DFT results

Task: estimate the r²SCAN result for CrRh5 (Cmmm).
Answer: site magnetic moment (max.) 2.60 μ_B, μ0M 0.13 T, absolute spin polarisation at the Fermi level 25 % and FM stabilisation energy against the most favourable competing order 64 meV per magnetic atom

Task: estimate the r²SCAN result for Sr2EuTaO6 (R-3).
Answer: theoretical Eg 0.7 eV

Q: What does r2SCAN+U give for spinel CoCr2O4 (Fd-3m)?
A: The shear modulus is 83 GPa and the tensile modulus is 217 GPa.

Q: What does r²SCAN give for YHfNi (Cmcm)?
A: The shear modulus is 32 GPa and the tensile modulus is 84 GPa.

Q: What does derived from the RPA on the spins' coupling (on r2SCAN+U's orbitals) give for A-site-ordered perovskite LaMn3Cr4O12?
A: The RPA stabilization energy of the lowest antiferro- or ferrimagnetic order over FM is 8.4 meV per magnetic atom.

Task: estimate the r²SCAN result for ZrTi2N (C2/m).
Answer: heat of formation -1.0 eV atom⁻¹

Task: estimate the r²SCAN result for Al4CO4 (Cmc21).
Answer: heat of formation -2.5 eV atom⁻¹
In the lab, Al4CO4 (Cmc21) shows a formation enthalpy of -2303 kJ/mol (powder, 298.15 K, vapour pressure measurements).

Q: What does r2SCAN+rVV10 give for BaSi2O2N2 (Pbcn)?
A: The compression modulus is 110 GPa.

Q: What does vdW-DF-cx give for ordered Sb2Te1.5Se1.5 (Cm)?
A: The atomic volume is 29 Å³ per atom.

Q: What does r²SCAN give for olivine-type Mn2SiS4 (Pnma)?
A: The site magnetic moment (max.) is 4.34 μ_B, the μ0M is 0.00 T and the FM stabilisation energy against the most favourable competing order is -65 meV per magnetic atom.

Q: What does r²SCAN give for NiVO4 (C2/m) (remark: the magnetic order is undecided)?
A: The site magnetic moment (max.) is 0.90 μ_B, the μ0M is 0.18 T and the FM stabilisation energy against the most favourable competing order is 1 meV per magnetic atom.

Q: What does r²SCAN give for the (11-20) surface of Mg4ZnSe5 (R3m)?
A: The surface energy γ is 0.5 J m-2.

Task: estimate the r²SCAN result for a (11-20) slab of CaBePH (P3m1).
Answer: ionisation energy 4.7 eV

Task: estimate the r²SCAN result for MnNi4Ga3 (P4/mmm).
Answer: shear modulus 44 GPa and tensile modulus 121 GPa

Q: What does r2SCAN+rVV10 give for a (110) slab of NaLa(CO3)2 (Pmc21)?
A: The ionisation energy is 5.5 eV.

Q: What does r²SCAN give for ZrIrSb (F-43m)?
A: The magnetic moment is 0.0 μ_B/atom.

Q: What does r²SCAN give for epsilon-Ni3N?
A: The compression modulus is 222 GPa.

Q: What does the RPA on the bulk modulus (on r2SCAN's orbitals) give for Pd4Al3Ge (R3)?
A: The bulk modulus in the random-phase approximation is 166 GPa.

Task: estimate the r²SCAN result for La2RuC4 (Ibam).
Answer: D_calc 6.40 g/cm3, energy relative to competing phases 19 meV atom⁻¹, E_coh 6.67 eV atom⁻¹ and DOS at EF 0.15 per eV per atom

Q: What does HSE give for Bi2(SO3)2(SO4) (C2/c)?
A: The magnetic moment is 0.0 μ_B/atom.

Task: estimate the r²SCAN result for Sr5Si2N6 (C2/c).
Answer: heat of formation -1.2 eV atom⁻¹

Q: What does r2SCAN+rVV10 give for ordered Ba0.5Ca0.5P2O6 (P21/c)?
A: The heat of formation is -2.8 eV atom⁻¹.

Q: What does r²SCAN give for Sr2YCu2GaO7 (Ima2)?
A: The shear modulus is 64 GPa and the tensile modulus is 164 GPa.

Q: What does r²SCAN give for a (112) slab of HfVMo (Imma)?
A: The surface energy γ is 2.7 J m-2.

Q: What does r2SCANh give for Sr4Sn3O10 (Cmce)?
A: The magnetic moment is 0.0 μ_B/atom.

Task: estimate the r²SCAN result for the (121) surface of MgCoGa (Imma).
Answer: surface energy γ 1.3 J m-2

Q: What does r²SCAN give for HfFe3Co8Ga4 (R-3m)?
A: The D_calc is 9.53 g/cm3, the energy relative to competing phases is 34 meV atom⁻¹, the E_coh is 4.62 eV atom⁻¹ and the DOS at EF is 0.41 per eV per atom.

Q: What does r2SCAN+U give for a (301) slab of perovskite TmCoO3 (no spin) (remark: may be polar)?
A: The surface energy γ is 2.1 J m-2.

Task: estimate the r2SCAN+U result for Co(NO3)2·2H2O (P21/c).
Answer: compression modulus 17 GPa

Task: estimate the a test of r2SCAN+U's magnetic order (no splitting calculated) result for Cr8O21 (P-1) (remark: not an altermagnet).
Answer: HSE06 mean altermagnetic band splitting 0.000 eV

Q: What does PBEsol against the same mixture relaxed again give for Th2TcAl3 (P63/mmc) (compare: mixture)?
A: The E(compound) − E(competing-phase mixture) in PBEsol is -38 meV atom⁻¹.

Q: What does r2SCAN+U+rVV10 give for K6Na2MnW6O24·12H2O (R-3m) (remark: the magnetic order is undecided)?
A: The site magnetic moment (max.) is 2.72 μ_B, the μ0M is 0.04 T and the FM stabilisation energy against the most favourable competing order is 0.0 meV per magnetic atom.